Computed values

Sn4Ge8SeS3Te8 (space group P3m1) | RPBE | hole effective mass (harmonic mean over directions) 0.148 m0
ordered Ga0.5Al0.5As0.5Sb0.5 (space group Pm) | DFT (PBE) | theoretical Eg 0.00 eV
ordered Sn0.25Ge0.25Si0.5O2 (space group Immm), Sb-for-Sn substitution, 1 in 4 | PET-OMat-S (machine-learned potential) | substitution energy 0.97 eV
Na6PBi (space group P-6m2) | DFT (PBEsol) | unit-cell edge length a 5.189 angstrom | lattice constant c 9.214 angstrom
titanium(IV) oxide-II, (100) surface plane, 9.0 Å film | DFT-LDA | surface energy γ 1.60 J m⁻²; vs expt.: TiO2 (rutile, P42/mnm): mean surface energy = 2.2 J/m² (anhydrous surface)
Nb2AlC MAX phase, neutral C self-interstitial, 32-atom cell, from the pure elements | vdW-DF-cx (remark: doubtful: it includes the strain energy of another functional's geometry) | defect formation enthalpy ΔHf 0.91 eV
ordered CoGe0.5Si0.5 (space group P2_1), (100) surface plane, 9.0 Å film | PET-OMat-S (machine-learned potential) | surface energy γ 1.41 J m⁻²
ordered Ta0.5Nb0.5Ru (space group P2/m), (100) surface plane, 13.5 Å film | r2SCAN meta-GGA | vacuum work function 4.43 eV
Si2GeN4 (space group P21/m), (010) surface, 4.4 Å film | DFT (PBEsol) (remark: doubtful: it includes the strain energy of another functional's geometry) | surface energy γ 2.72 J m⁻²
InSbSTe2 (space group R3m) | HSE06@PBE | theoretical Eg 0.46 eV
rock-salt lead monoselenide, (001) surface plane, 15.5 Å film | DFT (PBEsol) | electron affinity 3.88 eV; vs expt.: PbSe (Fm-3m): electron affinity = 4.2 eV
Ta2O5 (space group Cmmm), (010) surface, 19.5 Å film | HSE06@PBE | theoretical direct band gap 3.854 eV; vs expt.: bulk Ta2O5 (Amm2): band gap = 4.0 eV (powder, diffuse reflectance)
NiAl (nickel monoaluminide) (space group R-3m), (10-10) surface plane, 8.7 Å film | r²SCAN+rVV10 | surface energy γ 1.82 J m⁻²
InGa2As2Sb (space group P3m1), (11-20) surface plane, 8.5 Å film | r²SCAN+D3(BJ) (remark: doubtful: it includes the strain energy of another functional's geometry) | surface energy γ 0.54 J m⁻²
Pb3SiC2 (space group P3m1), isolated sheet, 2 layers | DFT-LDA | theoretical Eg 0.00 eV
pyrolusite (manganese(IV) oxide), (100) surface plane, 6.7 Å film | PW91 (remark: not the ground state) | vacuum work function 6.75 eV; vs expt.: MnO2 (β, P42/mnm): work function = 5.38 eV (pyrolytic, n-type, high vacuum after heat treatment)
LiI, (001) film, about 15 Å thick, with Ag for the outermost Li | DFT (PBEsol) | theoretical Eg 0.86 eV
Si3C (space group P-4m2), neutral O interstitial, 32-atom cell | DFT (PBE) | maximum atomic displacement in the host lattice 0.825 angstrom
ordered MgS0.5Se0.5 (space group R3m), (11-20) surface plane, 6.2 Å film | SevenNet-l3i5+D3(BJ) (machine-learned potential) | surface energy γ 0.76 J m⁻²
MoSi7C8 (space group R3m), N-for-C substitution (site 1 of 8), 3.12% N | DFT (PBE) | unit-cell edge length a 3.094 angstrom | lattice constant c 62.35 angstrom | average distance from the dopant site to its 4 nearest neighbors 1.930 angstrom | change in cell volume per atom -0.353 %
CoSbS (space group P213), neutral Co vacancy, 24-atom cell, from the pure elements | r2SCAN meta-GGA | defect formation enthalpy ΔHf 2.42 eV
BaCa2NSb (space group P4/mmm) | SCAN | B0 44 GPa
SnGeSe4 (space group P2/m), sheet, 1 layer | revPBE+D3(BJ) | VBM depth below vacuum 5.80 eV
InGaScAlO6 (space group Cm) | MACE-MPA-0 (machine-learned potential) | G_Hill 50.78 GPa | isotropic Young's modulus in the Voigt–Reuss–Hill (VRH) scheme 135.3 GPa | max. Γ phonon freq. (computed cell) 717.4 cm^-1 | Poisson's ratio from the Hill-averaged bulk and shear moduli 0.332 | polycrystalline longitudinal elastic wave velocity vl 6.364 km s⁻¹ | speed of sound (shear waves, polycrystal) 3.189 km s⁻¹
Hg2SiO4 (space group Fddd), isolated sheet, 2 layers | DFT-LDA | electron affinity 4.54 eV
ordered In0.25Ga0.75Te (space group I-42m) | DFT-LDA (remark: doubtful: it includes the strain energy of another functional's geometry) | formation energy per atom -0.14 eV/atom
CoPdNi (space group P3m1) | DFT (PBE) (remark: doubtful: it includes the strain energy of another functional's geometry) | formation energy per atom 0.09 eV/atom
InGaTe2 (space group I4/mcm), Sn substituting for Ga, 1 in 8 | rSCAN (remark: doubtful: it includes the strain energy of another functional's geometry) | substitution energy 1.11 eV
white tin (elemental tin) | LDA (VWN) | N(E) within ~0.2 eV of EF 0.509 states/eV per atom | Fermi-surface average of vF 12.28 10⁵ m/s
In3Ga4P5As2 (space group Cm) | rVV10 (remark: doubtful: it includes the strain energy of another functional's geometry) | formation energy per atom -0.28 eV/atom
Sn2Ge3SeTe4 (space group Cm) | PET-OMAD-S (machine-learned potential) | formation energy per atom -0.19 eV/atom
VMo3 (space group Cmmm), (010) surface, 8.8 Å film | DFT (PBEsol) | surface energy γ 3.05 J m⁻²